First-principles data

HSE06 predicts that a (110) slab of TiMo2 intermetallic in #139 (t_film = 8.8 Å) (remark: doubtful: it includes the strain energy of another functional's geometry) has a γ_surf of 2.66 J/m2.

HSE12s predicts that a (001) slab of Ti3Ni intermetallic in #63 (t_film = 6.1 Å) (remark: doubtful: it includes the strain energy of another functional's geometry) has a γ_surf of 2.28 J/m2.

HSE06 predicts that a (100) slab of beryllium mercury zinc sulfide (BeHgZnS3) in #44 (t_film = 3.7 Å) has an electron affinity of 3.15 eV.

LDA predicts that sodium lithium telluride (NaLiTe) in #62 has a V/N of 22.8 Å^3/atom. Measurements on it find a volume of 25.07 Å³/atom (diffraction).

HSE06 gives Bi replacing Ca in monoclinic CaGe2O5 (1 in every 4 substituted) a calculated largest energy gap near the Fermi level of 4.535 eV and a calculated highest occupied to lowest unoccupied eigenvalue gap of 0.000 eV.

HSE06 gives a (110) slab of Ti2NbZn3 intermetallic in #123 (t_film = 6.0 Å) a WF of 3.89 eV.

SevenNet-l3i5 (machine-learned potential) gives potassium sodium indium iodide (K2NaInI4) in #10 a G_VRH of 4.20 GPa, a Young's modulus (Voigt–Reuss–Hill average) of 11.30 GPa and a VRH Poisson's ratio of 0.346.

r2SCAN predicts that MgYIr4 intermetallic in #216 has an average DOS within approximately ±0.4 eV of the Fermi level of 0.754 states/eV per atom.

HSE06 gives the (100) LaRu2GeN surface in #63 (t_film = 3.9 Å) a calculated Eg of 0.00 eV.

PBEsol predicts that Fe5Co3Ni2 intermetallic in #12 has a formation energy per atom of 0.02 eV per atom.

HSE06 predicts that a (101) slab of scandium silicide (Sc5Si3) in #140 (t_film = 4.8 Å) has an average DOS within approximately ±0.2 eV of the Fermi level of 0.746 states/eV per atom.

r2SCAN predicts that Nb replacing Ta (11-fold site) in tantalum copper germanide (Ta5Cu4Ge4) in #2 (1 in every 10 substituted) has a lattice constant a of 3.666 angstrom, a lattice constant b of 7.481 angstrom, a cell length c of 7.479 angstrom, a doped-site bond distance d_avg, averaged over the 11 nearest neighbours of 2.860 angstrom and a change in average atomic volume of 0.126 %.

r2SCAN+rVV10 gives a (11-20) slab of cesium actinium sulfide (CsAcS2) in #166 (t_film = 11.1 Å) a γ_surf of 0.74 J/m2.

PBEsol predicts that La2Ni2Ag intermetallic in #127 has a V/N of 20.7 Å^3/atom.

PBEsol predicts that a (010) slab of PtPdIn intermetallic in #12 (t_film = 8.2 Å) has a WF of 4.71 eV.

LDA gives Au at a substitutional site in hexagonal-diamond Ge in #194 (1 in every 48 substituted) a calculated highest occupied to lowest unoccupied eigenvalue gap of 0.000 eV.